| Compound | Space group | Theory | Remark | Result | expt. |
|---|---|---|---|---|---|
| CrNi4 | I4/m | HSE06 | without LO-TO splitting | highest zone-center phonon 292 cm⁻¹ | - |
| VHf2MoC4 | Pmmm | MACE-MPA-0 (machine-learned potential) | - | formation energy -0.51 eV per atom | - |
| Sn3SSe5 | P3m1 | HSE06+D3(BJ) | - | calculated smallest direct gap 1.615 eV | Sn3SSe5 (alloy, P-3m1): optical gap 1.41 eV (300 K, piezoreflectance) |
| InGa2AlSbAs3 | Amm2 | PET-MAD-S 1.6 (machine-learned potential) | - | volume 25.7 Å³ per atom | - |